Simulation summary

Q: What does r²SCAN give for AgMnCr4Se8 in F-43m?
A: The first-neighbor distance r(Mn–Se) is 2.50 Å, the first-neighbor distance r(Cr–Se) is 2.51 Å and the first-neighbor distance r(Ag–Se) is 2.55 Å.

Q: What does HSE give for potassium aluminum molybdate in P-3m1?
A: The high-frequency dielectric constant is 2.87, the refraction index is 1.69, the optical birefringence is 0.033, the normal-incidence reflectance below the band gap is 0.066 and the αe is 17.2 Å³ per formula unit.

Q: What does r²SCAN give for copper metaborate in I-42d?
A: The average phonon frequency of the Cu atoms is 220 1/cm, the average phonon frequency of the B atoms is 858 1/cm and the average phonon frequency of the O atoms is 610 1/cm.

Task: estimate the r2SCAN+rVV10 result for CuAsO4 in C2/m (at 300 K).
Answer: median velocity of phonons carrying heat along the worst-conducting direction 1.2 km s⁻¹ and median relaxation time τ of the heat carriers in the most thermally resistive direction 15 ps

Q: What does r²SCAN give for SD-Li2PO2N?
A: The elastic stiffness constant C11 is 179 GPa, the elastic stiffness constant C12 is 42.8 GPa, the elastic stiffness constant C13 is 40.8 GPa, the elastic stiffness constant C22 is 183 GPa, the elastic stiffness constant C23 is 51.1 GPa and the elastic stiffness constant C33 is 230 GPa.

Task: estimate the r²SCAN result for LaPaN2Te in I4mm (at 300 K).
Answer: phonon frequency at 50% of cumulative κ_lat (grain size 100 nm) 85 1/cm and phonon frequency at 90% of cumulative κ_lat (grain size 100 nm) 418 1/cm

Task: estimate the PBEsol with spin–orbit coupling result for SrPtAs in P6_3/mmc.
Answer: intrinsic resistivity at 300 K 47.0 μΩ cm

Task: estimate the r²SCAN result for α-zirconium tungstate.
Answer: elastic stiffness constant C11 155 GPa, elastic stiffness constant C12 72.7 GPa and elastic stiffness constant C44 27.5 GPa
Experimentally, ZrW2O8 (P213) has a C11 of 127.6 GPa (alpha, cubic, single crystal, 300 K, pulse-echo ultrasound), a C12 of 75.5 GPa (0 K, resonant ultrasound) and a C44 of 26.2 GPa (alpha, cubic, single crystal, 300 K, pulse-echo ultrasound).

Q: What does HSE06 with spin–orbit coupling give for Ba8Bi4O17 in P1?
A: The S_undoped(900 K) is -116 μV/K.

Q: What does r²SCAN give for wurtzite-stannite copper zinc silicon sulfide?
A: The elastic stiffness constant C11 is 138 GPa, the elastic stiffness constant C12 is 65.1 GPa, the elastic stiffness constant C13 is 50.5 GPa, the elastic stiffness constant C22 is 136 GPa, the elastic stiffness constant C23 is 51.4 GPa and the elastic stiffness constant C33 is 177 GPa.

Q: What does r²SCAN give for PdSi3P4 in I-42m (remark: without LO-TO splitting)?
A: The ω_max(Γ) is 500 1/cm.

Task: estimate the r²SCAN result for SrGaTaO5 in C2/c.
Answer: static dielectric constant κ 22.6

Task: estimate the r²SCAN result for AgScSeS in Cm.
Answer: heat capacity per unit mass at constant volume and 298 K 0.357 J g⁻¹ K⁻¹

Task: estimate the r2SCAN with spin–orbit coupling result for GaS2 in P-1 (remark: The undoped crystal's own electrons and holes change the coefficient by 10 μV/K or more up to 10¹⁸ per cm³ at 900 K, and the second set's often at heavier doping and lower temperature too. Those values hang on the gap, and on giving electrons and holes the same relaxation time. r2SCAN usually makes a gap too narrow. HSE06 gives these bands a gap of 2.16 eV).
Answer: S_undoped(900 K) -679 μV/K

Q: What does r²SCAN give for lanthanum oxyorthosilicate in C2/c (at 300 K)?
A: The heat-carrier mean free path (median) is 19 nm, the median speed of heat-carrying phonons is 2.3 km s⁻¹ and the median τph (heat carriers) is 6.9 ps.

Task: estimate the HSE06 with spin–orbit coupling result for electrons in the conduction band of BaSn2O3 in C2/c.
Answer: Seebeck coefficient at room temperature and a carrier concentration of 1e+18 cm⁻³ -577 μV/K, Seebeck coefficient at room temperature and a carrier concentration of 1e+19 cm⁻³ -379 μV/K, Seebeck coefficient at room temperature and a carrier concentration of 1e+20 cm⁻³ -183 μV/K and Seebeck coefficient at room temperature and a carrier concentration of 1e+21 cm⁻³ -32 μV/K

Task: estimate the r2SCAN+rVV10 and r2SCAN result for cinnabar-type mercuric selenide.
Answer: wavenumber of the most intense Raman band 149 1/cm, integrated intensity of the strongest Raman line as a percentage of the total 69, scattering efficiency per unit path length and solid angle of the strongest Raman peak 26000 ×10⁻⁹ per cm per sr, sum of the scattering efficiencies of all Raman lines 38000 ×10⁻⁹ per cm per sr and average electronic permittivity εel 10.11
In experiments on HgSe (zincblende, F-43m), the electronic permittivity is 15.9.

Q: What does r²SCAN give for TaNbO2N2 in C2/m (at 300 K)?
A: The heat-carrier mean free path (median) is 41 nm, the median speed of heat-carrying phonons is 3.0 km s⁻¹ and the median τph (heat carriers) is 9.7 ps.

Task: estimate the r2SCAN+rVV10 result for AgInTeSe in I212121.
Answer: avg. on-site spring constant k of Ag 48 N/m, avg. on-site spring constant k of In 124 N/m, avg. on-site spring constant k of Te 115 N/m and avg. on-site spring constant k of Se 111 N/m

Q: What does r²SCAN give for La3Cr2N6 in I4/mmm?
A: The formation energy is -1.19 eV/atom.

Q: What does r2SCAN+rVV10 give for SrCaTe4 in P4/nbm (at 300 K)?
A: The frequency below which phonons contribute 50% of κL is 39 1/cm and the frequency below which phonons contribute 90% of κL is 79 1/cm.

Task: estimate the r²SCAN result for CuMnCrS4 in Imma (remark: without LO-TO splitting).
Answer: ω_max(Γ) 389 1/cm

Q: What does r²SCAN give for SrTi(PO4)2 in C2/c?
A: The wavenumber of the most intense Raman band is 364 1/cm, the integrated intensity of the strongest Raman line as a percentage of the total is 20, the scattering efficiency per unit path length and solid angle of the strongest Raman peak is 140 ×10⁻⁹ per cm per sr, the sum of the scattering efficiencies of all Raman lines is 710 ×10⁻⁹ per cm per sr and the average electronic permittivity εel is 3.33.

Task: estimate the r2SCAN+rVV10 result for copper aluminum telluride in I-42d.
Answer: one-dimensional rms displacement of Cu atoms at 298 K 0.127 Å, one-dimensional rms displacement of Al atoms at 298 K 0.105 Å and one-dimensional rms displacement of Te atoms at 298 K 0.100 Å